DFT results

In the lab, unstrained CoNi3 (Fm-3m) shows an ordered moment of 1.9 μB (for Co, neutron diffraction). With r2SCAN+rVV10, we obtain for CoNi3 (space group R-3m) (+2.4% biaxial strain in the (0001) plane) a D(E) averaged from about 0.2 eV below to about 0.2 eV above EF of 1.146 states/eV per atom, a mean carrier speed at the Fermi energy of 3.215 10⁵ m/s, a degree of spin polarisation around EF of -75.50 %, a maximum local spin moment of 1.969 Bohr magnetons, a total energy per atom referenced to zero strain of 18.27 meV per atom and a mean in-plane stress σ∥ (positive = tensile) of 10.57 GPa.
With r2SCAN+D3(BJ), we obtain for Ti4S2Se5Te (space group P3m1) (on the lattice of Hf4S2Se5Te) (remark: without LO-TO splitting) a top zone-centre optical mode of 298 1/cm.
With HSE06, we obtain for Ti2WAl5 (space group Pmm2) a lowest ω_opt(Γ) (< 0 if imaginary) of 149.8 1/cm.
Calculations on AuInTe2 (space group P1) (-1.6% biaxial strain in the (001) plane) with DSH yield a calculated smallest direct gap of 1.782 eV.
With r2SCAN, we obtain for Ta5Ni2 (space group I4/mmm) a D(E) averaged from about 0.2 eV below to about 0.2 eV above EF of 0.893 states/eV per atom.
Calculations on CdHgS2 (space group P3m1) (1 + 1 superlattice) with PBEsol yield a calculated energy gap of 0.2 eV.
With PBEsol, we obtain for TiNbVBi (space group I4/mmm) (remark: without LO-TO splitting) a top zone-centre optical mode of 252 1/cm.
With r2SCAN+rVV10, we obtain for AlGeTe3 (space group C2/m) an average distance from Ge to its 4 nearest neighbors of 2.533 Å.
Calculations on MgHg2Te3 (space group Cmc21) with PBEsol yield a CBM effective mass of 0.04 m₀.
Calculations on AlB2P3 (space group P3m1) with PBEsol (remark: without LO-TO splitting) yield a top zone-centre optical mode of 748 1/cm.
With PET-MAD-S 1.6 (machine-learned potential), we obtain for Sr2CN2BrI (space group Cm) an E_form of -1.6 eV/atom.
With PBEsol, we obtain for Sc6Ni2RuIr3 (space group C2/m) (remark: doubtful: it relaxed to a cell whose proportions differ from the given one's by over 8%) a longitudinal sound speed in the polycrystalline material of 5.107 km s⁻¹, an isotropic aggregate VS of 2.617 km s⁻¹ and a ΘD (elastic) of 347.2 K.
With HSE06, we obtain for Pb3CdSnS5 (space group R3m) an E_form of -0.5 eV/atom.
With HSE06, we obtain for copper germanium sulfide (space group Imm2) a mean atomic volume of 19 Å3/atom.
Calculations on AgPF4 (space group P4/mmm) with r2SCAN+D3(BJ) yield a calculated energy gap of 1.5 eV.
Calculations on Ag2Al (space group C2/c) with PBEsol yield a mean atomic volume of 16 Å3/atom.
With r2SCAN, we obtain for RbCdIrBr4Cl2 (space group C2) (+1.2% biaxial strain in the (100) plane) a static dielectric constant of 6.
With HSE06, we obtain for W2ZnS4 (space group Fd-3m) an E_form of -0.3 eV/atom.
Calculations on Cd3SSeTe (space group P3m1) with PET-OMat-S (machine-learned potential) yield an E_form of -0.5 eV/atom.
With r2SCAN, we obtain for aluminum phosphate (space group P2/c) a mean bond length between the P site and its 6 nearest neighbours of 1.713 Å.
Calculations on HfNb2C2 (space group Immm) with PBEsol yield a lowest ω_opt(Γ) (< 0 if imaginary) of 134.7 1/cm, an electron-phonon coupling constant λ of 0.256 and an electron MFP at 300 K of 11.30 nm.
Calculations on HfSi2 (space group P6222) with r2SCAN (remark: without LO-TO splitting) yield a top zone-centre optical mode of 350 1/cm.
Calculations on VW3 (space group P4/mmm) with PBEsol yield a ΘD (elastic) of 384.6 K.
As measured, Co2P2O7 (C2/m) has a volume of 11.36 Å³/atom (298 K, diffraction). With PET-OMat-S (machine-learned potential), we obtain for thortveitite-type cobalt pyrophosphate a mean atomic volume of 11 Å3/atom.